Simulation summary

DFT (r2SCAN) run on rhombohedral Hg3MgSTe3 (R3m) finished: E_form = -0.4 eV/atom
optPBE-vdW run on tetragonal Zn4Rh8CdMgSi2 (I4/mmm) finished: volume = 14 Å³/atom
DFT (r2SCAN) run on tetragonal Ru3WNb2Ti2 (I4mm) finished: volume = 15 Å³/atom
PBEsol+SOC run on tetragonal BiNiPd6 (P4/mmm) finished: electronic DOS in a window of about ±0.2 eV centered on the Fermi energy = 1.407 states/eV per atom, largest atomic spin magnetic moment = 0.670 Bohr magnetons, highest atom-resolved orbital moment m_L in absolute value = 0.091 Bohr magnetons
DFT (r2SCAN) run on Sr4Hf3O10 (I4/mmm), -1% biaxial strain in the (110) plane finished: hole conductivity effective mass (directional harmonic mean) = 1.371 m_0, strain-induced change in total energy = 2.887 meV/atom, average in-plane stress (σ_xx + σ_yy)/2 (tensile > 0) = -3.091 GPa
DFT (PBEsol) run on SrSbS4 (P-1), +3% biaxial strain in the (001) plane, other dimensions held finished: strain-induced change in total energy = 7.124 meV/atom, average in-plane stress (σ_xx + σ_yy)/2 (tensile > 0) = 1.359 GPa
TASK run on trigonal Al2Ga4PSb5 (P3m1) finished: computed bandgap = 0.8 eV
MACE-MPA-0 (machine-learned potential) run on Cd2Hg2SeTe3 (Amm2) finished: frequency of the lowest Γ-point optical mode (negative values denote imaginary frequencies) = 20.59 cm⁻¹
WC run on A15 Cr3Si finished: electronic DOS in a window of about ±0.2 eV centered on the Fermi energy = 0.682 states/eV per atom
hybrid DFT (HSE06) run on trigonal AsSe2 (P-3m1) finished: computed bandgap = 0.0 eV
DFT (PBEsol) run on tetragonal GaZn2LiO4 (I-42m) finished: computed bandgap = 1.8 eV
r2SCAN+rVV10 run on monoclinic TiSn2Te2Se4 (C2/m), -3% (001) biaxial strain finished: computed bandgap = 0.0 eV
DFT (PBEsol) run on monoclinic CdLi2SiS2Se2 (Cc), +1.5% (001) biaxial strain finished: effective mass of electrons = 0.22 m_0
hybrid DFT (HSE06) run on orthorhombic NiInLi2F8 (Cmmm) finished: net magnetization = 0.1 μB/atom
DFT (PBEsol) run on triclinic VNb3O10 (P1), +1.6% (001) biaxial strain finished: strain-induced change in total energy = 3.401 meV/atom, average in-plane stress (σ_xx + σ_yy)/2 (tensile > 0) = 3.098 GPa
DFT (r2SCAN) run on trigonal Pb3Co2 (P-3m1) finished: volumetric mass density = 11.39 g/cm^3, mean NN distance = 2.656 angstrom, unit-cell edge length a = 4.806 angstrom, lattice constant c = 5.388 angstrom, mean first-shell distance at the Pb site = 3.052 angstrom
DFT (PBEsol) run on tetragonal MnLaSiN (P4/nmm) finished: electronic DOS in a window of about ±0.2 eV centered on the Fermi energy = 0.427 states/eV per atom, spin polarisation in the vicinity of the Fermi level = 23.38 %, G_H = 64.88 GPa, Hill-averaged Young's modulus = 170.1 GPa, second-order elastic constant C11 = 193.9 GPa, second-order elastic constant C12 = 137.8 GPa
DFT (PBEsol) run on tetragonal Ni2UP2 (I4/mmm), uniaxially strained by +2.25% along [110] (remark: doubtful: the average over energy may be far from the value at the Fermi level itself, and can even change the other way) finished: electronic DOS in a window of about ±0.2 eV centered on the Fermi energy = 1.330 states/eV per atom
r2SCAN+SOC run on rhombohedral V2NbWC3 (R3m) (remark: doubtful: it includes the strain energy of another functional's geometry) finished: E_form = -0.4 eV/atom
r2SCAN+rVV10 run on monoclinic tetrathiafulvalene (C6H4S4) finished: hole conductivity effective mass (directional harmonic mean) = 2.043 m_0
DD-r2SCANH run on ZnAl2SnO6 (R3) finished: computed smallest valence-to-conduction band gap at the same k-point = 5.831 eV, median optical transition energy = 14.26 eV
hybrid DFT (HSE06) run on orthorhombic MnGeSe3 (Cmcm) finished: net magnetization = 0.8 μB/atom
DFT (LDA) run on cubic CO2 (Fm-3m) finished: volume = 7 Å³/atom [expt.: CO2 (Pa-3): volume 14.82 Å³/atom (150 K, diffraction)]
rev-vdW-DF2 run on orthorhombic CuSn2O3 (Pmmn) finished: electronic DOS in a window of about ±0.4 eV centered on the Fermi energy = 0.473 states/eV per atom
PET-OMat-S (machine-learned potential) run on trigonal NiCuAl4Ru6 (P3m1) (remark: without LO-TO splitting) finished: highest optical phonon frequency at Γ = 349 cm⁻¹
rev-vdW-DF2 run on Hf2TaS4Se2 (Cm) finished: volumetric mass density = 6.971 g/cm^3, mean NN distance = 2.530 angstrom, unit-cell edge length a = 18.49 angstrom, unit-cell parameter b = 3.550 angstrom, lattice constant c = 5.980 angstrom, conventional-cell β = 90.04 deg
rev-vdW-DF2 run on Zr5S6Te4 (P3m1) finished: volume = 25 Å³/atom
DFT (PBEsol) run on monoclinic SnInCd2 (P21/m) finished: volume = 24 Å³/atom
DFT (PBEsol) run on Nb3WMo4 (P4/mmm) finished: second-order elastic constant C33 = 428.1 GPa, second-order elastic constant C44 = 75.09 GPa, Poisson's ratio (Voigt–Reuss–Hill average) = 0.325, longitudinal acoustic velocity (polycrystalline average) = 5.895 km s⁻¹, S-wave velocity of the polycrystalline material = 3.004 km s⁻¹, Debye temperature (elastic) = 397.0 K
r2SCAN+D3(BJ) run on monoclinic C6N6O3 (P21), +1.5% (001) biaxial strain (remark: doubtful: the cell may not be fully relaxed) finished: strain perpendicular to the (001) plane = -1.079 %
DFT (r2SCAN) run on tetragonal RuNiSrGe2 (I-4m2) finished: unit-cell edge length a = 4.081 angstrom, lattice constant c = 11.16 angstrom, volumetric mass density = 7.014 g/cm^3, mean NN distance = 2.574 angstrom, minimum distance from Sr to its nearest neighbors = 3.264 angstrom, largest Sr–ligand distance in the first coordination shell = 3.458 angstrom
PET-OMAD-S (machine-learned potential) run on tetragonal Ga2Pt5Sc (I4/mmm) finished: G_H = 66.47 GPa, Hill-averaged Young's modulus = 179.0 GPa, second-order elastic constant C11 = 262.7 GPa, second-order elastic constant C12 = 150.2 GPa, second-order elastic constant C13 = 169.1 GPa, second-order elastic constant C33 = 241.9 GPa